We ran DFT (r2SCAN) on MoN (P63/mmc) and found that its volume per atom is 10.0 Å3/atom. Experiment gives MoN (P63mc) a volume of 10.01 Å³/atom (diffraction).
When Ga2AlBAs4 (Pm) (-1.5% [100] uniaxial strain) is calculated with DFT-PBE, the lattice constant a is 5.483 angstrom, the unit-cell parameter b is 3.898 angstrom, the c is 7.849 angstrom, the D_calc is 4.721 g/cm^3, the mean NN distance is 2.295 angstrom and the shortest Al–X distance (X in the first shell) is 2.437 angstrom.
We ran HSE06@PBE on zinc-blende GaP (F-43m) (+3% shear strain between [110] and [001]) and found that its computed minimum vertical band gap is 2.638 eV. Measurements on unstrained GaP (zincblende, F-43m) find a smallest direct gap of 2.78 eV (300 K, at zone centre).
When ordered Ge2.5Si0.5N4 (I-4) is calculated with DFT-PBE, the computed band gap is 2.50 eV.